| formula | space group | system | theory | remark | result | lab value |
|---|---|---|---|---|---|---|
| trigonal Ga5AlAs6 | P3m1 | - | DFT (PBEsol) | - | reciprocal of the direction-averaged inverse hole effective mass 0.090 m_0 | - |
| orthorhombic SiWO4 | Cmmm | - | PET-MAD-S 1.6 (machine-learned potential) | without LO-TO splitting | top zone-centre optical mode 904 cm-1 | - |
| trigonal ordered In0.75Ga0.25Se0.5S0.5 | P3m1 | - | MACE-MPA-0+D3(BJ) (machine-learned potential) | - | min. optical phonon freq. at Γ (imag. as negative) 21.36 cm-1 | - |
| Al3N2As | P3m1 | - | DFT (PBE) | - | computed band gap 0.00 eV | - |
| monoclinic ordered Hf0.25Ti0.75O2 | Cm | -3.6% biaxial (001) strain at constant perpendicular cell length | DFT (PBEsol) | doubtful | CBM effective mass 1.73 m_0 | - |
| rock-salt BaTe | Fm-3m | - | DFT (PBEsol) | - | bulk modulus 32 GPa | bulk modulus 29.4 GPa |
| ZnSiCl6 | R-3 | - | DFT (PBE) | - | polycrystalline shear modulus in the Voigt-Reuss-Hill approximation 15.18 GPa; Young's modulus (Voigt–Reuss–Hill average) 39.09 GPa; elastic stiffness c11 44.49 GPa; elastic stiffness c12 15.81 GPa; elastic stiffness c13 22.13 GPa | - |
| SnSi7C4Ge4 | P3m1 | -0.8% biaxial strain in the (0001) plane | DFT (PBEsol) | - | lattice constant a 3.501 Å; lattice parameter c 23.82 Å; ρ 4.293 g cm⁻³; average nearest-neighbor distance 2.064 Å; shortest Ge–neighbor distance in the first coordination shell 2.270 Å; longest Ge–neighbour distance in the first coordination sphere 2.387 Å | - |